Calculated properties

## rock-salt YN, ε_[110] = -0.8%, uniaxial
PET-OMat-S+D3(BJ) (machine-learned potential) results
E(ε) − E(0): 0.897 meV atom⁻¹
uniaxial stress (tension positive): -2.454 GPa

## ZnHgSeTe (Pmm2), ε$_{biax}$ = -0.5% in the (100) plane
PBE results
average volume per atom: 29.8 Å^3/atom

## WMo$_{3}$S$_{6}$Se$_{2}$ (Cm), under 4 GPa pressure
r2SCAN+D3(BJ) results
longest center-to-vertex distance in the Se coordination polyhedron: 2.514 angstrom
dilatation ΔV/V: -6.255 %

## Ge2SSe (R-3m)
SevenNet-0 (machine-learned potential) results
lowest optical phonon frequency at Γ (imaginary shown as negative): -134.3 cm⁻¹

## Ag$_{3}$NbS$_{2}$Te$_{2}$ (Cmm2)
PET-OMat-S (machine-learned potential) results
shear modulus (VRH average): 9.48 GPa
VRH-averaged elastic modulus E: 26.48 GPa

## intermetallic Al$_{3}$GaBi$_{4}$ (P$\bar{4}$3m), ε$_{biax}$ = -1% in the (001) plane
PBEsol results
E(ε) − E(0): 1.156 meV atom⁻¹
mean in-plane normal stress in the tension-positive convention: -0.592 GPa

## Pb8S7Se (Fmm2)
HSE06 results
theoretical min. direct gap: 1.605 eV

## intermetallic Fe$_{4}$Co$_{2}$PtNi (C2/m), ε$_{biax}$ = -2% in the (001) plane
EAM (force field) results
average volume per atom: 11.2 Å^3/atom

## Sn$_{2}$S$_{3}$Se (Cm)
LDA results
directionally averaged hole effective mass (harmonic mean): 0.776 m0

## Nb (Im-3m)
LDA results
average volume per atom: 17.2 Å^3/atom
experimental value: volume 18.56 Å³/atom (diffraction)

## BaFe2PSb (I4mm)
PBEsol results
heat of formation: -0.56 eV per atom

## thallium iron fluoride (Tl$_{4}$FeF$_{7}$) (F$\bar{4}$3m)
PBE+U results
heat of formation: -2.17 eV per atom

## VSiCSn (Pmm2)
LDA results
remark: not the ground state
spin polarisation in the vicinity of the Fermi level: -9.46 %
largest local magnetic moment (spin contribution): 0.631 μB

## ScAlB$_{2}$N$_{4}$ (P1), 56% unlike-species pairs, P1 ordering
PBEsol results
remark: doubtful: the cells may differ in a second way, such as a distortion that only some of them made, so their differences needn't come from the stated change
heat of formation: -1.33 eV per atom

## cesium rubidium tin chloride (CsRbSn$_{2}$Cl$_{6}$) (P4/mmm)
PET-OMat-S (machine-learned potential) results
average volume per atom: 35.5 Å^3/atom

## anti-CdI2-type Ti$_{2}$O
LDA results
average volume per atom: 11.6 Å^3/atom

## In$_{2}$GaAl$_{3}$P$_{2}$N$_{4}$ (P1), ε$_{biax}$ = +1.2% in the (001) plane
PET-OMat-S+D3(BJ) (machine-learned potential) results
E(ε) − E(0): 2.947 meV atom⁻¹
mean in-plane normal stress in the tension-positive convention: 2.724 GPa

## hexagonal MoWP₂Br₂ (P-6m2), pressurized to 1 GPa
rev-vdW-DF2 results
average volume per atom: 18.3 Å^3/atom

## scandium gallium aluminum oxide (Sc$_{3}$GaAl$_{4}$O$_{12}$) (R3)
PBEsol results
directionally averaged hole effective mass (harmonic mean): 1.058 m0

## lead hafnium titanium oxide (Pb$_{2}$HfTiO$_{6}$) (P4mm)
PBE results
theoretical min. direct gap: 2.154 eV

## BeCdSeTe (P3m1)
PET-MAD-S 1.6 (machine-learned potential) results
C$_{44}$: 20.21 GPa
VRH Poisson's ratio: 0.293
polycrystalline longitudinal sound velocity: 3.970 km/s
shear sound speed (polycrystalline): 2.147 km/s
Θ$_{D}$ (elastic): 242.1 K

## sodium tantalum niobium oxide (Na$_{2}$TaNbO$_{6}$) (R3), ε$_{biax}$ = -1% in the (0001) plane
SevenNet-l3i5 (machine-learned potential) results
average volume per atom: 13.2 Å^3/atom

## InGaO3 (Cm), +1.6% uniaxial strain along [001], other dimensions held
PBEsol results
remark: doubtful
directionally averaged hole effective mass (harmonic mean): 2.295 m0

## scandium aluminum oxide (ScAlO$_{3}$) (Pm$\bar{3}$m)
PBE results
remark: without LO-TO splitting
highest-frequency Γ mode without LO–TO splitting: 837 cm⁻¹

## Zn$_{2}$SbI (P3m1)
MACE-MPA-0+D3(BJ) (machine-learned potential) results
C$_{11}$: 51.53 GPa
C$_{12}$: 38.05 GPa
C$_{13}$: 8.67 GPa
C$_{33}$: 30.78 GPa
C$_{44}$: -3.95 GPa

## tantalum niobium molybdenum arsenide (TaNbMo$_{2}$As$_{4}$) (Pm), (001) plane strained biaxially by -3.6%, remaining dimensions unchanged
PBE results
density of states within about 0.2 eV of the Fermi energy: 0.549 states/eV per atom
E(ε) − E(0): 49.95 meV atom⁻¹
mean in-plane normal stress in the tension-positive convention: -13.86 GPa

## CdHgSTe (R3m), ε$_{biax}$ = -1.5% in the (0001) plane
PBE results
ε$_{zz}$ (z normal to the (0001) plane): 1.152 %

## MgMn2O4 (Fddd)
PBE results
heat of formation: -2.01 eV per atom

## SnGe3S4 (Cm)
TPSS results
directionally averaged hole effective mass (harmonic mean): 0.241 m0

## Al$_{3}$NPAs (P3m1), ε$_{biax}$ = +1% in the (0001) plane
MACE-MPA-0 (machine-learned potential) results
lowest optical phonon frequency at Γ (imaginary shown as negative): 84.69 cm⁻¹

## TiMo2ReS8 (Imm2), -0.5% uniaxial strain along [100]
PBE+D3(BJ) results
average volume per atom: 17.2 Å^3/atom

## Hf2ZrNbO8 (Pmm2)
MACE-MPA-0 (machine-learned potential) results
remark: without LO-TO splitting
highest-frequency Γ mode without LO–TO splitting: 672 cm⁻¹